Computed values

Compound & Symmetry & System & Theory & Result & observed \\
\hline
Hf$_3$TiO$_8$ & #115 & - & PBEsol & density ρ 9.353 g cm⁻³; nearest-neighbor distance averaged over all atoms 2.017 Å; lattice parameter a 3.512 Å; cell length c 10.24 Å; avg. NN distance at the Ti site (4 neighbors) 1.980 Å & - \\
W$_3$MoSe$_8$ & #187 & under 8 GPa pressure & GFN1-xTB (tight binding) & computed energy band gap 0.5 eV & - \\
Sr$_2$Ni$_2$Cd & #15 & - & PBE & largest local spin magnetic moment μ$_{spin}$ 0.000 μB & - \\
BaNiSn$_4$ & #62 & - & PBE & mean atomic volume 29 Å³/atom & - \\
NaCl-type CaTe & - & - & PBE & computed minimum direct band gap 2.648 eV & - \\
CsRu$_2$O$_6$ & #227 & - & PBEsol & density ρ 5.613 g cm⁻³; nearest-neighbor distance averaged over all atoms 2.031 Å; lattice parameter a 10.07 Å; avg. NN distance at the Ru site (6 neighbors) 1.895 Å & - \\
GeSi$_3$O$_8$ & #143 & - & r2SCAN+D3(BJ) & computed energy band gap 5.5 eV & - \\
antifluorite Ca$_2$Ge & - & biaxially strained by +1.5% in the (001) plane & PBE & mean atomic volume 32 Å³/atom & unstrained Ca2Ge (P63mc): volume = 31.39 Å³/atom (diffraction) \\